First-principles data

Sb3SiTi2 (P-4m2) / r2SCAN (remark: metallic, and in good metals electrons carry most of the heat) / electronic thermal conductivity by Wiedemann Franz at 300 K: 19 W/(m K) / bulk over shear modulus: 1.44 / longitudinal sound speed: 5.38 km/s / transverse sound speed: 3.23 km/s / mean sound speed: 3.58 km/s / Debye temperature: 393 K / minimum lattice thermal conductivity: 0.90 W/(m K)
Ge2Ni2Zr (I4/mmm) / r2SCAN (remark: metallic, and in good metals electrons carry most of the heat) / electronic thermal conductivity by Wiedemann Franz at 300 K: 39 W/(m K) / bulk over shear modulus: 2.60 / longitudinal sound speed: 5.53 km/s / transverse sound speed: 2.79 km/s / mean sound speed: 3.13 km/s / Debye temperature: 381 K / minimum lattice thermal conductivity: 1.0 W/(m K)
Lu2In (P63/mmc) / r2SCAN (remark: metallic, and in good metals electrons carry most of the heat) / electronic thermal conductivity by Wiedemann Franz at 300 K (PBEsol): 10 W/(m K) / bulk over shear modulus: 1.77 / longitudinal sound speed: 3.36 km/s / transverse sound speed: 1.91 km/s / mean sound speed: 2.12 km/s / Debye temperature: 213 K / minimum lattice thermal conductivity: 0.46 W/(m K)
BaPd2In3 (Cmcm) / r2SCAN (remark: metallic, and in good metals electrons carry most of the heat) / electronic thermal conductivity by Wiedemann Franz at 300 K: 17 W/(m K) / bulk over shear modulus: 2.74 / longitudinal sound speed: 3.52 km/s / transverse sound speed: 1.74 km/s / mean sound speed: 1.96 km/s / Debye temperature: 201 K / minimum lattice thermal conductivity: 0.47 W/(m K)
HfNiPdPt (Pmmm) / r2SCAN (remark: metallic, and in good metals electrons carry most of the heat) / electronic thermal conductivity by Wiedemann Franz at 300 K: 67 W/(m K) / bulk over shear modulus: 2.11 / longitudinal sound speed: 4.82 km/s / transverse sound speed: 2.60 km/s / mean sound speed: 2.90 km/s / Debye temperature: 351 K / minimum lattice thermal conductivity: 0.92 W/(m K)
MoSnTi2 (P4/mmm) / r2SCAN (remark: metallic, and in good metals electrons carry most of the heat) / electronic thermal conductivity by Wiedemann Franz at 300 K: 22 W/(m K) / bulk over shear modulus: 2.37 / longitudinal sound speed: 5.58 km/s / transverse sound speed: 2.90 km/s / mean sound speed: 3.25 km/s / Debye temperature: 374 K / minimum lattice thermal conductivity: 0.95 W/(m K)
Sc2RuSi2 (C2/m) / r2SCAN (remark: metallic, and in good metals electrons carry most of the heat) / electronic thermal conductivity by Wiedemann Franz at 300 K: 7.0 W/(m K) / bulk over shear modulus: 1.70 / longitudinal sound speed: 6.93 km/s / transverse sound speed: 3.98 km/s / mean sound speed: 4.42 km/s / Debye temperature: 510 K / minimum lattice thermal conductivity: 1.2 W/(m K)
P2Sb2Ti3Zr (P3m1) / r2SCAN (remark: metallic, and in good metals electrons carry most of the heat) / electronic thermal conductivity by Wiedemann Franz at 300 K: 20 W/(m K) / bulk over shear modulus: 1.61 / longitudinal sound speed: 6.08 km/s / transverse sound speed: 3.54 km/s / mean sound speed: 3.93 km/s / Debye temperature: 440 K / minimum lattice thermal conductivity: 1.0 W/(m K)
Al4BaRhSi2 (P4/mmm) / r2SCAN (remark: metallic, and in good metals electrons carry most of the heat) / electronic thermal conductivity by Wiedemann Franz at 300 K: 25 W/(m K) / bulk over shear modulus: 1.63 / longitudinal sound speed: 6.14 km/s / transverse sound speed: 3.57 km/s / mean sound speed: 3.96 km/s / Debye temperature: 441 K / minimum lattice thermal conductivity: 1.0 W/(m K)
TaW (Cmmm) / r2SCAN (remark: metallic, and in good metals electrons carry most of the heat) / electronic thermal conductivity by Wiedemann Franz at 300 K: 96 W/(m K) / bulk over shear modulus: 3.32 / longitudinal sound speed: 4.46 km/s / transverse sound speed: 2.07 km/s / mean sound speed: 2.33 km/s / Debye temperature: 271 K / minimum lattice thermal conductivity: 0.73 W/(m K)
CoMgRuSi (F-43m) / r2SCAN (remark: metallic, and in good metals electrons carry most of the heat) / electronic thermal conductivity by Wiedemann Franz at 300 K: 170 W/(m K) / bulk over shear modulus: 1.66 / longitudinal sound speed: 6.56 km/s / transverse sound speed: 3.79 km/s / mean sound speed: 4.21 km/s / Debye temperature: 542 K / minimum lattice thermal conductivity: 1.5 W/(m K)
CaMg2Zn9 (R-3m) / r2SCAN (remark: metallic, and in good metals electrons carry most of the heat) / electronic thermal conductivity by Wiedemann Franz at 300 K: 49 W/(m K) / bulk over shear modulus: 1.70 / longitudinal sound speed: 4.84 km/s / transverse sound speed: 2.78 km/s / mean sound speed: 3.09 km/s / Debye temperature: 361 K / minimum lattice thermal conductivity: 0.89 W/(m K)
Cu7Ge (Fm-3m) / r2SCAN (remark: metallic, and in good metals electrons carry most of the heat) / electronic thermal conductivity by Wiedemann Franz at 300 K: 120 W/(m K) / bulk over shear modulus: 3.23 / longitudinal sound speed: 4.91 km/s / transverse sound speed: 2.30 km/s / mean sound speed: 2.59 km/s / Debye temperature: 338 K / minimum lattice thermal conductivity: 1.0 W/(m K)
WRh (P4/mmm) / r2SCAN (remark: metallic, and in good metals electrons carry most of the heat) / electronic thermal conductivity by Wiedemann Franz at 300 K: 100 W/(m K) / bulk over shear modulus: 1.89 / longitudinal sound speed: 5.77 km/s / transverse sound speed: 3.21 km/s / mean sound speed: 3.58 km/s / Debye temperature: 436 K / minimum lattice thermal conductivity: 1.1 W/(m K)
Sc3As2S (Immm) / r2SCAN (remark: metallic, and in good metals electrons carry most of the heat) / electronic thermal conductivity by Wiedemann Franz at 300 K: 44 W/(m K) / bulk over shear modulus: 1.43 / longitudinal sound speed: 6.41 km/s / transverse sound speed: 3.86 km/s / mean sound speed: 4.26 km/s / Debye temperature: 471 K / minimum lattice thermal conductivity: 1.1 W/(m K)
B2 CuY / r2SCAN (remark: metallic, and in good metals electrons carry most of the heat) / electronic thermal conductivity by Wiedemann Franz at 300 K: 38 W/(m K) / bulk over shear modulus: 2.01 / longitudinal sound speed: 4.52 km/s / transverse sound speed: 2.47 km/s / mean sound speed: 2.76 km/s / Debye temperature: 299 K / minimum lattice thermal conductivity: 0.70 W/(m K); vs measured: CuY (Pnma): Debye temperature 260 K (calorimetric, calorimetry 2-80 K)
NbWZr (Imma) / r2SCAN (remark: metallic, and in good metals electrons carry most of the heat) / electronic thermal conductivity by Wiedemann Franz at 300 K: 17 W/(m K) / bulk over shear modulus: 3.07 / longitudinal sound speed: 4.95 km/s / transverse sound speed: 2.36 km/s / mean sound speed: 2.65 km/s / Debye temperature: 295 K / minimum lattice thermal conductivity: 0.75 W/(m K)
AgAuRhSc (Pmmm) / r2SCAN (remark: metallic, and in good metals electrons carry most of the heat) / electronic thermal conductivity by Wiedemann Franz at 300 K: 83 W/(m K) / bulk over shear modulus: 2.36 / longitudinal sound speed: 4.55 km/s / transverse sound speed: 2.37 km/s / mean sound speed: 2.65 km/s / Debye temperature: 310 K / minimum lattice thermal conductivity: 0.80 W/(m K)
LaNiSn2 (Cmcm) / r2SCAN (remark: metallic, and in good metals electrons carry most of the heat) / electronic thermal conductivity by Wiedemann Franz at 300 K: 28 W/(m K) / bulk over shear modulus: 2.12 / longitudinal sound speed: 4.19 km/s / transverse sound speed: 2.26 km/s / mean sound speed: 2.52 km/s / Debye temperature: 261 K / minimum lattice thermal conductivity: 0.59 W/(m K); vs measured: Debye temperature 258 K (calorimetric, low-temperature heat capacity)
NbPRh (Pnma) / r2SCAN (remark: metallic, and in good metals electrons carry most of the heat) / electronic thermal conductivity by Wiedemann Franz at 300 K (PBEsol): 5.1 W/(m K) / bulk over shear modulus: 2.76 / longitudinal sound speed: 6.42 km/s / transverse sound speed: 3.18 km/s / mean sound speed: 3.56 km/s / Debye temperature: 438 K / minimum lattice thermal conductivity: 1.2 W/(m K)
C4TaTi2V (P2/m) / r2SCAN (remark: metallic, and in good metals electrons carry most of the heat) / electronic thermal conductivity by Wiedemann Franz at 300 K: 23 W/(m K) / bulk over shear modulus: 1.32 / longitudinal sound speed: 8.62 km/s / transverse sound speed: 5.30 km/s / mean sound speed: 5.85 km/s / Debye temperature: 805 K / minimum lattice thermal conductivity: 2.3 W/(m K)
CaNiGa2 (Cmcm) / r2SCAN (remark: metallic, and in good metals electrons carry most of the heat) / electronic thermal conductivity by Wiedemann Franz at 300 K: 41 W/(m K) / bulk over shear modulus: 1.74 / longitudinal sound speed: 4.64 km/s / transverse sound speed: 2.65 km/s / mean sound speed: 2.94 km/s / Debye temperature: 334 K / minimum lattice thermal conductivity: 0.81 W/(m K)
MgZr3N4 (I4/mmm) / r2SCAN (remark: metallic, and in good metals electrons carry most of the heat) / electronic thermal conductivity by Wiedemann Franz at 300 K: 34 W/(m K) / bulk over shear modulus: 1.39 / longitudinal sound speed: 8.65 km/s / transverse sound speed: 5.25 km/s / mean sound speed: 5.80 km/s / Debye temperature: 761 K / minimum lattice thermal conductivity: 2.1 W/(m K)
RhZr (Pnma) / r2SCAN (remark: metallic, and in good metals electrons carry most of the heat) / electronic thermal conductivity by Wiedemann Franz at 300 K: 23 W/(m K) / bulk over shear modulus: 3.32 / longitudinal sound speed: 5.13 km/s / transverse sound speed: 2.38 km/s / mean sound speed: 2.68 km/s / Debye temperature: 304 K / minimum lattice thermal conductivity: 0.80 W/(m K); vs measured: RhZr (phase not stated): Debye temperature 300 K (calorimetric)